Band gap, by material and method

### NaGe3P3 (Pmc21)
| source | value | notes |
|---|---|---|
| LDA | 0.91 eV | calculated |
| PBEsol | 1.00 eV | calculated |
| PBE | 1.13 eV | calculated |
| HSE06 | 1.80 eV | calculated |
| r2SCAN | 1.39 eV | calculated |
| lab | 2.06 eV | optical gap, at an unstated temperature, by diffuse reflectance |

### Li2GeO3 (Cmc21)
| source | value | notes |
|---|---|---|
| PBE0 | 6.45 eV | calculated |
| mBJ | 5.96 eV | calculated |
| LDA | 3.69 eV | calculated |
| vdW-DF3-opt2 | 3.65 eV | calculated |
| PBE | 3.61 eV | calculated |
| lab | 6.0 eV | optical gap |

### chalcopyrite CdSiAs2 (I-42d)
| source | value | notes |
|---|---|---|
| PBE0 | 2.04 eV | calculated |
| HSE06 | 1.44 eV | calculated |
| GW (G₀W₀@HSE06) | 1.66 eV | calculated |
| PBE | 0.39 eV | calculated |
| PBEsol | 0.59 eV | calculated |
| lab | 1.55 eV | - |
| lab | 1.6 eV | - |
| lab | 1.51 eV | chalcopyrite |

### 2H-TaSe2 (P63/mmc)
| source | value | notes |
|---|---|---|
| optB88-vdW | 0.00 eV | calculated |
| r2SCAN+rVV10 | 0.17 eV | calculated |
| r2SCAN | 0.24 eV | calculated |
| LDA | 0.00 eV | calculated |
| vdW-DF-cx | 0.00 eV | calculated |
| lab | 0 eV | a metal, no gap |